Calculated properties

PBEsol predicts that Hf2Ti2VN5 [C2/m] (-1% biaxial strain in the (001) plane) has a volume of 10 Å^3/atom.

SCAN gives tetragonal Ti-Ag-Cu compound Ti$_{2}$AgCu [P4mm] a volume of 15 Å^3/atom.

PET-OMat-S (machine-learned potential) gives trigonal hafnium tungsten nitride (HfWN$_{2}$) [P3m1] a volume of 13 Å^3/atom.

LDA predicts that Ag3CuCl2Br2 [R-3m] (at 2 GPa) has a volume of 19 Å^3/atom.

PET-OMAD-S (machine-learned potential) gives orthorhombic indium bismuthide [Pmmn] (-3% equibiaxial strain in (001)) a volume of 28 Å^3/atom. When unstrained InBi (P4/nmm) is measured, the volume is 29.88 Å³/atom (diffraction).

PBE predicts that monoclinic strontium cadmium lead telluride (Sr$_{4}$Cd$_{4}$Pb$_{3}$Te$_{3}$) [Cm] (-1.5% equibiaxial strain in (001)) has a volume of 34 Å^3/atom.

rev-vdW-DF2 gives WMoTe4 [P-3m1] (-1% biaxial strain in the (0001) plane) a volume of 25 Å^3/atom.

PBEsol predicts that tetragonal PbGeSeTe [P4/mmm] has a volume of 28 Å^3/atom.

PET-OMat-S (machine-learned potential) gives orthorhombic cobalt nickel silicide (Co$_{3}$Ni$_{2}$Si$_{10}$) [Immm] a volume of 13 Å^3/atom.

PBEsol predicts that trigonal indium gallium aluminum nitride (InGaAlN$_{3}$) [P3m1] (+0.75% equibiaxial strain in (0001)) has a volume of 13 Å^3/atom.

rev-vdW-DF2 predicts that Ga2Ge2Te5 [P-3m1] has a volume of 27 Å^3/atom.

CHGNet 0.3.0+D3(BJ) (machine-learned potential) predicts that trigonal indium aluminum nitride (InAl$_{5}$N$_{6}$) [P3m1] (under 10 GPa) has a volume of 11 Å^3/atom.